First-principles data

Crystal; Symmetry; System; Method; Remark; Static dielectric constant; experimental value
MgZn₅S₄Se₂; #156; (0001) in-plane biaxial strain of -1%; r2SCAN meta-GGA; -; 8; -
Ca₃P₂O₈; #12; -; DFT (PBEsol); doubtful: it relaxed to a cell whose proportions differ from the given one's by over 8%; 34; Ca3P2O8 (α, P21/c): static permittivity = 9.4 (ceramic, microwave frequency, sintered 1500 C for 8 h)
BeO (beryllium monoxide); #136; (110) in-plane biaxial strain of +4.5%; r2SCAN meta-GGA; -; 8; unstrained BeO (P63mc): static permittivity = 7
LiH (lithium hydride); #160; (0001) in-plane biaxial strain of -4.5%; r2SCAN+D4; -; 11; unstrained LiH (Fm-3m): static permittivity = 12.9
TiGeO4; Cmmm; -; DFT (PBEsol); doubtful: two programs disagree under PBEsol; 74; -
Ca4AsP11; P1; +1% biaxial strain in the (100) plane; DFT (PBEsol); doubtful; 23; -
Ra₂MgF₆; #139; in the Ba₂MgF₆ lattice; r2SCAN meta-GGA; -; 9; -
Mg₄Se₃Te; #8; under uniaxial strain of +1% in the [010] direction; DFT (PBEsol); -; 8; -
CaBiTe₃; #12; -; DFT (PBEsol); doubtful; 24; -
Ca₄H₆BrCl; #12; (010) in-plane biaxial strain of +0.75%; r2SCAN+D3(BJ); -; 13; -
Mg4Si3GeN8; P1; +2.4% uniaxial strain along [010]; r2SCAN meta-GGA; -; 9; -
CaZn₂Al₂Se₆; #1; -; DFT (PBEsol); -; 10; -
In₂AsPSe₆Te₂; #1; -; DFT (PBEsol); doubtful; 25; -
K₃RbBeSb₂; #160; -; DFT (PBEsol); doubtful; 8; -
LaYV₂O₈; #82; -; r2SCAN meta-GGA; -; 17; -
CsRbH₂; #160; -; r2SCAN meta-GGA; -; 7; -